Calculations on pyrite-type platinum diarsenide with HSE06 yield a calculated bandgap energy of 0.69 eV. Experimentally, it has a band gap of 0.55 eV.
With HSE06, we obtain for CeOTe (space group No. 156) a calculated bandgap energy of 0.00 eV.
Calculations on MgCdF4 (space group No. 65) with GLLB-SC yield a calculated bandgap energy of 7.79 eV.
Calculations on ZrTi3Si3Ge (space group Pm) (-1.2% biaxial strain in the (001) plane) with r2SCAN+rVV10 yield a calculated bandgap energy of 0.00 eV.
Calculations on AgLaTe2 (space group No. 166) with HSE06@PBE yield a calculated bandgap energy of 1.92 eV.
With PBE, we obtain for tetragonal ZrOS (space group P4/nmm) (+1% biaxial strain in the (001) plane) a calculated bandgap energy of 0.87 eV.
With PBE, we obtain for NiPdRh4S8 (space group No. 216) (-2.4% biaxial strain parallel to (001)) a calculated bandgap energy of 0.00 eV.
With HSE03, we obtain for boron nitride (BN) (space group No. 194) (+3.6% (0001) biaxial strain, out-of-plane dimension fixed) a calculated bandgap energy of 4.32 eV. In experiments on unstrained BN (h-BN, P63/mmc), the band gap is 5.9 eV (approximate).
Calculations on hexagonal perovskite cesium magnesium chloride (uniaxial strain ε = +0.75% along [0001]) with HSE03 yield a calculated bandgap energy of 6.18 eV. In the lab, unstrained CsMgCl3 (P63/mmc) shows a band gap of 8.5 eV.
With LDA, we obtain for NaBiO2 (space group No. 194) (in the AgBiO2 lattice) a calculated bandgap energy of 0.27 eV.
With r2SCAN, we obtain for Pb2TiNbO6 (space group Amm2) a calculated bandgap energy of 0.00 eV.
With GLLB-SC, we obtain for cubic perovskite rubidium lead trichloride (under 0.5 GPa pressure) a calculated bandgap energy of 3.37 eV.
Calculations on Zn2NBr (space group No. 156) with HSE06 yield a calculated bandgap energy of 1.20 eV. In the lab, Zn2NBr (Pna21) shows a band gap of 3.28 eV.
Calculations on cubic perovskite cesium germanium triiodide with PBE+D3 yield a calculated bandgap energy of 0.37 eV. Experimentally, CsGeI3 (R3m) has a band gap of 1.6 eV.
With LDA, we obtain for Nb4AsP3 (space group C2) (+2.4% biaxial strain in the (001) plane) a calculated bandgap energy of 0.00 eV.
With B3PW91, we obtain for CuAu-ordered silver indium selenide (space group No. 115) a calculated bandgap energy of 0.73 eV. In experiments on AgInSe2 (chalcopyrite, I-42d), the band gap is 1.24 eV (300 K).